Crystal  Symmetry  Functional  Cell volume per atom [Å³/atom]  experiment
Zr8CoNi2  I4/mmm  r2SCAN  19.8  -
Mn2CrTiTe6  R3  r²SCAN+rVV10  26.0  -
monoclinic Zn2MnPuO6  C2/c  r²SCAN+U  12.4  -
YPtAsO  P4/nmm  r2SCAN  16.9  -
monoclinic C4H4FN3O  P2_1/c  r²SCAN+rVV10  9.1  volume 9.46 Å³/atom (150 K, diffraction)
monoclinic Rb3Tl2NpSe6  C2/m  r²SCAN+rVV10  31.0  -
tetragonal La2IrPdCu  P4/nmm  r2SCAN  23.2  -
rhombohedral Mn2Cm3Sb3O14  R-3m  r²SCAN+U  12.9  -
trigonal LaSc3Cu8  P3m1  r2SCAN  15.6  -
FeRh4CuGa2  P4/mmm  r2SCAN  13.2  -
monoclinic CsSrSbSe4  P2_1/m  r²SCAN+rVV10  34.6  -
Sc3Rh4As4  Immm  r2SCAN  16.4  -
Cs2AgPmCl6  Fm-3m  r²SCAN+rVV10  31.2  -
trigonal K3Cu2MnCl9  P-3m1  r²SCAN+U  23.1  -
tetragonal ordered Y4Sn2.5Ge0.5  I-4  r2SCAN  28.1  -
MgNiO2  P4/mmm  r²SCAN+U  9.2  -